alpha-bismuth ferrite by hybrid DFT (HSE06) -> maximum atomic magnetic moment μ_max 3.93 μ_B, μ_0M_s 0.00 T, energy change from FM to the most stable non-FM ordering -188 meV per magnetic atom [observed: ordered moment 4.11 μB (rhombohedrally distorted perovskite, single crystal, for Fe); BiFeO3 (R3c): saturation magnetisation 0.01488 T (film, 298 K, weak ferromagnetism, maximum field 2387 kA/m)]
hexagonal Sc5Sb3S (P63/mcm, hexagonal) by r2SCAN+rVV10 -> maximum atomic magnetic moment μ_max 0.18 μ_B, μ_0M_s 0.00 T, unsigned degree of spin polarisation at EF 0.00 %, energy change from FM to the most stable non-FM ordering -4 meV per magnetic atom
orthorhombic intermetallic CeCu4Al (Cmmm, orthorhombic) by DFT-PBEsol -> maximum atomic magnetic moment μ_max 0.45 μ_B, μ_0M_s 0.07 T, unsigned degree of spin polarisation at EF 39 %, energy change from FM to the most stable non-FM ordering 4 meV per magnetic atom
monoclinic sodium cobalt oxide NaCo3O6 (C2/m, monoclinic) by DFT (r2SCAN) -> maximum atomic magnetic moment μ_max 0.90 μ_B, μ_0M_s 0.00 T, energy change from FM to the most stable non-FM ordering -15 meV per magnetic atom
trigonal barium cobalt niobate (P-3m1, trigonal) by DFT (r2SCAN) -> maximum atomic magnetic moment μ_max 2.60 μ_B, μ_0M_s 0.00 T, energy change from FM to the most stable non-FM ordering -1 meV per magnetic atom [observed: ordered moment 1.02 μB (for Co, 0.244 K, neutron powder diffraction), saturation moment per atom 0.14 μB (powder, in a saturating field, 0.64 K, high-field VSM)]
orthorhombic cobalt tantalum telluride Co2TaTe2 (Pnma, orthorhombic) by r2SCAN+rVV10 -> maximum atomic magnetic moment μ_max 1.17 μ_B, μ_0M_s 0.00 T, unsigned degree of spin polarisation at EF 0.00 %, energy change from FM to the most stable non-FM ordering -21 meV per magnetic atom
monoclinic strontium chromium hafnium nitride Sr8CrHf7N16 (C2/m, monoclinic) by r2SCANh (remark: the magnetic order is undecided) -> maximum atomic magnetic moment μ_max 2.29 μ_B, μ_0M_s 0.06 T, energy change from FM to the most stable non-FM ordering -4 meV per magnetic atom
kotoite-type nickel orthoborate by DFT (r2SCAN) -> maximum atomic magnetic moment μ_max 1.66 μ_B, μ_0M_s 0.00 T, energy change from FM to the most stable non-FM ordering -9 meV per magnetic atom
gamma-iron disilicide by DFT (r2SCAN) -> maximum atomic magnetic moment μ_max 0.93 μ_B, μ_0M_s 0.00 T, unsigned degree of spin polarisation at EF 0.00 %, energy change from FM to the most stable non-FM ordering -14 meV per magnetic atom
monoclinic silver mercury cadmium oxide AgHg12Cd11O24 (C2/m, monoclinic) by r2SCANh (remark: the magnetic order is undecided) -> maximum atomic magnetic moment μ_max 0.47 μ_B, μ_0M_s 0.02 T
triclinic magnesium vanadium oxide Mg9V10O24 (P-1, triclinic) by r2SCAN+U -> maximum atomic magnetic moment μ_max 1.56 μ_B, μ_0M_s 0.00 T, energy change from FM to the most stable non-FM ordering -24 meV per magnetic atom
VCuAl2 (P4/mmm) by DFT (r2SCAN) (remark: the magnetic order is undecided) -> maximum atomic magnetic moment μ_max 0.42 μ_B, μ_0M_s 0.00 T, unsigned degree of spin polarisation at EF 0.00 %, energy change from FM to the most stable non-FM ordering -3 meV per magnetic atom
orthorhombic intermetallic Tc6Co5Ga (Pmma, orthorhombic) by DFT (r2SCAN) (remark: the magnetic order is undecided) -> maximum atomic magnetic moment μ_max 1.46 μ_B, μ_0M_s 0.00 T, unsigned degree of spin polarisation at EF 0.00 %
orthorhombic intermetallic Ti5Sn (Cmmm, orthorhombic) by DFT (r2SCAN) -> maximum atomic magnetic moment μ_max 0.98 μ_B, μ_0M_s 0.00 T, unsigned degree of spin polarisation at EF 0.00 %, energy change from FM to the most stable non-FM ordering -40 meV per magnetic atom
tetragonal chromium rhodium zinc boride CrRh18Zn10B8 (P4/mbm, tetragonal) by DFT (r2SCAN) -> maximum atomic magnetic moment μ_max 2.88 μ_B, μ_0M_s 0.00 T, unsigned degree of spin polarisation at EF 0.00 %, energy change from FM to the most stable non-FM ordering -101 meV per magnetic atom
tetragonal manganese zinc nitride Mn7ZnN2 (P4/mmm, tetragonal) by r2SCAN+rVV10 (remark: the magnetic order is undecided) -> maximum atomic magnetic moment μ_max 3.84 μ_B, μ_0M_s 1.12 T, unsigned degree of spin polarisation at EF 39 %, energy change from FM to the most stable non-FM ordering -124 meV per magnetic atom